Computed values

According to r2SCAN, SrFeCO2 (P4/mmm) (+2.4% biaxial strain in the (100) plane) has a net magnetization of 0.36 μB per atom.

According to SevenNet-l3i5 (machine-learned potential), HfSiO4 (hafnium(IV) silicate) (P-3m1, No. 164) has a formation energy from the elements of -2.91 eV/atom. In the lab, HfSiO4 (I41/amd) shows a formation enthalpy of -2050 kJ/mol (powder, 298 K, drop solution calorimetry).

According to PBE+U, Cs4Ni2O5 (C2/c, No. 15) has a highest spin moment of any atom of 1.970 Bohr magnetons.

According to PBEsol, zirconium sulfocarbide MAX phase has an atomic volume of 15.0 Å^3/atom. As measured, Zr2CS (P63/mmc) has a volume of 15.12 Å³/atom (diffraction).

At the EAM (force field) level, FePtPdNi (Pmmm) (+2% uniaxial strain along [010], other dimensions held) shows a strain energy of 3.932 meV per atom and a uniaxial stress (+ tensile, − compressive) of 4.822 GPa.

According to PBEsol, Ge3Si3N8 (Pm) (-0.75% uniaxial strain along [010]) (remark: doubtful) has a reciprocal of the direction-averaged inverse hole effective mass of 1.637 m0.

At the PET-MAD-S 1.6 (machine-learned potential) level, Li2MgPb (P63/mmc, No. 194) shows an incompressibility of 29 GPa.

At the PBEsol level, Ti (Fm-3m) shows an atomic volume of 16.7 Å^3/atom. Measurements on Ti (P63/mmc) find a volume of 17.66 Å³/atom (diffraction).

According to EAM (force field), CoCu (P-6m2, No. 187) has an atomic volume of 11.5 Å^3/atom.

According to MACE-MPA-0 (machine-learned potential), Hf3Zr2TiN6 (Cm, No. 8) (-1% uniaxial strain along [100]) has an atomic volume of 11.5 Å^3/atom.

At the PBEsol level, ordered Cd0.5Zn0.5Se (P-4m2, No. 115) (+1% biaxial strain in the (001) plane) shows an atomic volume of 25.2 Å^3/atom.

According to PBE, FeCo3 (P4/mmm, No. 123) (+2% biaxial strain in the (100) plane, other dimensions held) has a theoretical bandgap energy of 0.00 eV.

At the PBE level, CaZrAg2Pb2 (P-62m, No. 189) (remark: doubtful) shows a Voigt–Reuss–Hill shear modulus of 27.88 GPa, a Young's modulus (Voigt–Reuss–Hill average) of 72.67 GPa, a C11 of 96.35 GPa, a C12 of 43.54 GPa, a C13 of 46.69 GPa and a C33 of 87.44 GPa.

At the PET-MAD-S 1.6 (machine-learned potential) level, Sn3GeSi2 (Imm2, No. 44) shows an atomic volume of 27.8 Å^3/atom.

At the PBE0@PBE level, ordered Sn0.25Ge0.75O2 (P3m1, No. 156) shows a theoretical smallest direct gap of 4.571 eV.

According to PBEsol, Sr2HfZrO6 (P4/mmm, No. 123) (remark: doubtful: it includes the strain energy of another functional's geometry) has a formation energy from the elements of -3.41 eV/atom.